Calculated properties

With MACE-MPA-0 (machine-learned potential), we obtain for Na6Te5O (space group No. 157) a mean atomic volume of 31.7 Å³/atom.
Calculations on MoNiCuAl (space group No. 47) (+1% biaxial strain in the (001) plane) with rSCAN yield a mean atomic volume of 13.0 Å³/atom.
With GFN1-xTB (tight binding), we obtain for ordered Ge0.8125Si0.1875 (space group No. 8) (-1.5% uniaxial strain along [010]) a mean atomic volume of 23.7 Å³/atom.
With bond-order (force field), we obtain for wurtzite cadmium(II) telluride (space group No. 186) (+0.5% uniaxial strain along [1-100]) a mean atomic volume of 34.2 Å³/atom. When unstrained CdTe (F-43m) is measured, the volume is 34.01 Å³/atom (diffraction).
With PET-OMAD-S (machine-learned potential), we obtain for Ga4B3P7 (space group No. 8) a mean atomic volume of 15.9 Å³/atom.
Calculations on rutile titanium(IV) oxide with TPSS yield a mean atomic volume of 10.6 Å³/atom. In the lab, TiO2 (P42/mnm) shows a volume of 10.39 Å³/atom (diffraction).
Calculations on GeYSbS4 (space group I-4m2) with SevenNet-l3i5 (machine-learned potential) yield a mean atomic volume of 23.4 Å³/atom.
Calculations on aluminum(III) oxide (space group No. 148) with SevenNet-0 (machine-learned potential) yield a mean atomic volume of 9.2 Å³/atom. As measured, Al2O3 (R-3c) has a volume of 8.53 Å³/atom (diffraction).
Calculations on WMo2CrN4 (space group No. 164) with PBE yield a mean atomic volume of 9.7 Å³/atom.
With PBE, we obtain for RhCo6Ni5 (space group P3m1) (+0.8% uniaxial strain along [0001]) a mean atomic volume of 11.3 Å³/atom.
With AM05, we obtain for rocksalt nickel monocarbide a mean atomic volume of 8.1 Å³/atom.
Calculations on WVS2Se2 (space group No. 187) with PBE+D3(BJ) yield a mean atomic volume of 18.3 Å³/atom.
Calculations on Ge2Bi2Te5 (space group No. 8) with PET-MAD-S 1.6 (machine-learned potential) yield a mean atomic volume of 33.4 Å³/atom.
With rev-vdW-DF2, we obtain for ZnPbO2 (space group No. 99) a mean atomic volume of 17.1 Å³/atom.
With LDA, we obtain for Ni8In2Se (space group No. 123) a mean atomic volume of 12.2 Å³/atom.
With LDA, we obtain for GeSi2 (space group No. 119) (+0.5% biaxial strain in the (001) plane) a mean atomic volume of 20.8 Å³/atom.
With PET-OMAD-S (machine-learned potential), we obtain for Pt4Zn3Ge3 (space group No. 10) a mean atomic volume of 16.2 Å³/atom.
With PET-OMat-S (machine-learned potential), we obtain for Sb3N5 (space group No. 63) (+1.2% uniaxial strain along [001]) a mean atomic volume of 14.2 Å³/atom.
Calculations on Au2Bi (space group No. 194) with PBEsol yield a mean atomic volume of 21.3 Å³/atom. Measurements on Au2Bi (Fd-3m) find a volume of 20.87 Å³/atom (diffraction).
Calculations on ordered Zn0.5Cd0.5Sc2O4 (space group No. 216) with r2SCAN yield a mean atomic volume of 12.6 Å³/atom.
With rev-vdW-DF2, we obtain for Sb2Se2Te (space group No. 160) a mean atomic volume of 29.8 Å³/atom. As measured, it has a volume of 28.79 Å³/atom (diffraction).
Calculations on soda niter (NaNO3) with RPBE yield a mean atomic volume of 14.4 Å³/atom. In experiments on NaNO3 (R-3c), the volume is 12.28 Å³/atom (diffraction).
Calculations on Ni3Pd (space group Fm-3m) with MEAM (force field) yield a mean atomic volume of 12.1 Å³/atom.
With GFN1-xTB (tight binding), we obtain for Co3NiSi4 (space group No. 146) (-1.5% uniaxial strain along [1-100]) a mean atomic volume of 11.6 Å³/atom.